Simulation summary

When trigonal Ag1 Ga1 P2 Se6 (space group P-31c) is calculated with LDA, the calculated band gap E_g is 0.4 eV. In the lab, Ag1 Ga1 P2 Se6 (α, orthorhombic, Pbca) shows a band gap of 2.6 eV.

When the (110) surface of NbCoGe (space group F-43m) (14.0 Å film) is calculated with GGA-PBEsol (remark: doubtful: the gap is so narrow that the bands may be crossed or inverted), the calculated band gap E_g is 0.1 eV.

When CaCl2-type platinum dioxide (001) (6.3 Å thick layer) is calculated with GGA-PBEsol, the calculated band gap E_g is 0.0 eV. In experiments on PtO2 (P-3m1), the band gap is 1.8 eV (nanostructure, quoted from Jin et al.).

We ran LDA on a (010)-oriented slab of osmium ditelluride (~13 Å thick, outermost Te replaced by Se) and found that its calculated band gap E_g is 0.2 eV.

We ran r²SCAN on monoclinic La3 N1 P1 Sb1 (110) (space group P21/m) (11.5 Å thick layer) and found that its calculated band gap E_g is 0.6 eV.

We ran HISS on the (110) surface of Mg3Pd2In (space group P4/mmm) (6.6 Å film) and found that its calculated band gap E_g is 0.0 eV.

When tetragonal Nb2 Rh1 (101) (space group I4/mcm) (10.0 Å thick layer) is calculated with vdW-DF-C09, the calculated band gap E_g is 0.0 eV.

We ran HSE on hexagonal P1 Ru1 Ti1 (10-10) (space group P-62m) (5.4 Å thick layer) and found that its calculated band gap E_g is 0.0 eV. As measured, bulk P1 Ru1 Ti1 (P-62m) has a band gap of 0 eV (a metal, no gap).

When orthorhombic Nb1 Si1 Ta1 (110) (space group Fmmm) (8.8 Å thick layer) is calculated with HSE, the calculated band gap E_g is 0.0 eV.

We ran HSE on trigonal C3 Si1 Ti1 W1 (11-20) (space group P3m1) (7.9 Å thick layer) and found that its calculated band gap E_g is 0.0 eV.

We ran HSE on monoclinic ordered In0.8Al0.2P0.4As0.6 (010) (space group Cm) (6.3 Å thick layer) and found that its calculated band gap E_g is 1.2 eV.

We ran HSE12s on rhombohedral Pt1 Ru6 (10-11) (space group R-3m) (9.3 Å thick layer) and found that its calculated band gap E_g is 0.0 eV.

We ran HSE on the (010) surface of PtSbSe (space group Pmn21) (15.5 Å film) and found that its calculated band gap E_g is 0.0 eV.

We ran HISS on monoclinic Sc4 Se1 Te4 (110) (space group C2/m) (11.3 Å thick layer) and found that its calculated band gap E_g is 0.0 eV.

We ran LAK on La2Pt8NiPd (space group P-6m2) and found that its calculated band gap E_g is 0.0 eV.

We ran HSEsol+SOC on the (11-20) surface of HfAgZn (space group P-6m2) (11.3 Å film) and found that its calculated band gap E_g is 0.0 eV.

We ran HSE on a (100)-oriented slab of Au1 Cu1 Si2 Y1 (~10 Å thick, outermost Au replaced by Ag) and found that its calculated band gap E_g is 0.0 eV.

We ran HSEsol on trigonal Ac1 Bi2 K1 Li2 (11-20) (space group P-3m1) (4.9 Å thick layer) and found that its calculated band gap E_g is 1.3 eV.

When the (100) surface of RbK2NbO4 (space group I-42m) (8.9 Å film) is calculated with HISS, the calculated band gap E_g is 4.5 eV.

When γ-CuTi-type TiAg (101) (8.1 Å thick layer) is calculated with HISS, the calculated band gap E_g is 0.0 eV.

When the (100) surface of TaNb2Ge2 (space group P4/mbm) (3.4 Å film) is calculated with HSE, the calculated band gap E_g is 0.0 eV.

When monoclinic ordered Rb2Se0.25S0.25Te0.5 (space group P2/m) is calculated with HSE, the calculated band gap E_g is 2.5 eV.

We ran HSE on monoclinic Ag1 K1 O2 (space group P2/m) (remark: doubtful: the step to a band edge, which was taken from another method's bands, may not hold here) and found that its calculated band gap E_g is 2.1 eV.

We ran HSE on BaCu2Al (space group P63/mmc) and found that its calculated band gap E_g is 0.0 eV.

We ran r²SCAN on tetragonal Mo4 V5 (110) (space group I4/mmm) (12.9 Å thick layer) and found that its calculated band gap E_g is 0.0 eV.

We ran r²SCAN on monoclinic Cd3 Pb1 S4 (010) (space group Cm) (10.5 Å thick layer) and found that its calculated band gap E_g is 1.9 eV.

We ran HSE on Co3Ni2Ag3 (space group Cmmm) and found that its calculated band gap E_g is 0.0 eV.

When the (110) surface of MgIrAgIn (space group F-43m) (4.6 Å film) is calculated with HSE, the calculated band gap E_g is 0.0 eV.

When Li2AgAsSe3S (space group Cm) is calculated with MVS, the calculated band gap E_g is 1.5 eV.

We ran HSE on hexagonal Ni1 Sc1 Sn1 (10-10) (space group P-62m) (12.3 Å thick layer) and found that its calculated band gap E_g is 0.0 eV.

When monoclinic Ag1 Rb1 S3 (001) (space group C2/c) (7.0 Å thick layer) is calculated with HSE, the calculated band gap E_g is 2.8 eV.

We ran HSE on cubic Co1 Ga2 Ru1 (space group Fm-3m) and found that its calculated band gap E_g is 0.0 eV.